compound  space group  case  theory  remark  result  measured
MoWO5  Pmma  -  PET-OMat-S (machine-learned potential)  -  average volume per atom 12.6 Å^3/atom  -
MoSe<sub>2</sub>  -  sheet, on the lattice of MoS2  HSE06@PBE  -  calculated electronic band gap 1.83 eV  -
Cd<sub>6</sub>S<sub>2</sub>SeTe<sub>3</sub>  Cm  -  DFT-LDA  -  calculated electronic band gap 0.39 eV  -
ordered Ga<sub>0.25</sub>Al<sub>0.75</sub>N  P-43m  -2% biaxial strain in the (001) plane  PET-OMAD-S (machine-learned potential)  -  average volume per atom 10.5 Å^3/atom  -
ordered Sc<sub>0.5</sub>In<sub>0.5</sub>N  P4/mmm  +2% uniaxial strain along [001]  GGA-PBE  -  lowest optical-branch frequency at the BZ center (negative for an imaginary mode) 128.4 cm⁻¹  -
TiRe7  P2/m  -  PW91  -  average DOS within approximately ±0.2 eV of the Fermi level 0.903 states/eV per atom  -
ordered NiSi<sub>0.25</sub>Ge<sub>0.75</sub>  Pmn2<sub>1</sub>  -  PET-OMat-S (machine-learned potential)  -  bulk modulus 140 GPa  -
Mg<sub>2</sub>Ni<sub>3</sub>P  R-3m  +0.5% uniaxial strain along [0001]  GGA-PBE  -  unit cell dimension a 4.982 Å; unit cell dimension c 10.91 Å; calculated density 5.433 g/cm^3; nearest-neighbor distance averaged over all atoms 2.439 Å; min. P–1NN distance 2.318 Å; distance from phosphorus to the furthest atom in its first coordination sphere 2.318 Å  unstrained Mg2Ni3P (R-3m): a = 4.971, c = 10.961 Å (X-ray diffraction)
Na2Zn2O3  P43212  -  HSE06@PBE  -  calculated electronic band gap 3.02 eV  -
ordered Mo<sub>0.5</sub>W<sub>0.5</sub>Te<sub>2</sub>  -  sheet, +0.75% biaxial strain in its plane  GGA-PBE  -  ionization potential 4.75 eV  -
PdNi  P-6m2  +2.25% biaxial strain in the (10-10) plane, other dimensions held  DFT-LDA  -  average DOS within approximately ±0.2 eV of the Fermi level 2.060 states/eV per atom; average Fermi velocity 2.080 10⁵ m/s; spin polarization near E<sub>F</sub> -79.75 %; maximum local spin moment 0.810 μB  -
LiZn<sub>2</sub>O<sub>3</sub>  C2/c  -0.8% uniaxial strain along [010]  r²SCAN  doubtful  average DOS within approximately ±0.4 eV of the Fermi level 0.563 states/eV per atom  -
VSeTe  -  sheet  DFT-LDA  -  net magnetic moment μ 0.15 μB/atom  -
GaAl<sub>3</sub>P<sub>2</sub>As<sub>2</sub>  Pm  +2% biaxial strain in the (001) plane, other dimensions held  GGA-PBE  -  calculated smallest direct gap 1.477 eV  -
YNi<sub>2</sub>B<sub>2</sub>C  I4/mmm  +2% biaxial strain in the (001) plane  WC  -  average DOS within approximately ±0.2 eV of the Fermi level 0.442 states/eV per atom  -
AuAg<sub>9</sub>InSn  P4mm  +2% uniaxial strain along [001]  r²SCAN  -  ⟨ε<sub>⊥</sub>⟩ -0.891 %  -
Si<sub>2</sub>CGe  Cm  -  GGA-PBE  -  average volume per atom 15.3 Å^3/atom  -
Zn<sub>2</sub>Si  Fd-3m  -  GGA-PBEsol  -  lowest optical-branch frequency at the BZ center (negative for an imaginary mode) -68.70 cm⁻¹  -
TiOS  Cmmm  -  GGA-PBE  -  unit cell dimension a 6.634 Å; lattice constant b 8.604 Å; unit cell dimension c 3.046 Å; calculated density 3.665 g/cm^3; nearest-neighbor distance averaged over all atoms 2.117 Å  -
ordered MoS<sub>0.5</sub>Se<sub>1.5</sub>  -  sheet  r²SCAN  -  effective mass of electrons 0.50 mₑ  -
K4InTaCl12  R-3m  -  GGA-PBEsol  -  E<sub>form</sub> -1.63 eV/atom  -
ZrSi<sub>5</sub>N<sub>8</sub>  I-4  -  GFN1-xTB (tight binding)  doubtful: the cell is unstable against strain in DFT  c<sub>44</sub> 74.91 GPa  -
stishovite (SiO2)  P42/mnm  at 1.5 GPa  GGA-PBE  -  average volume per atom 8.0 Å^3/atom  SiO2 (P42/mnm) at ambient pressure: volume 7.75 Å³/atom (diffraction)
TaZrCu  I4mm  -  PW91  doubtful  average Fermi velocity 3.046 10⁵ m/s  -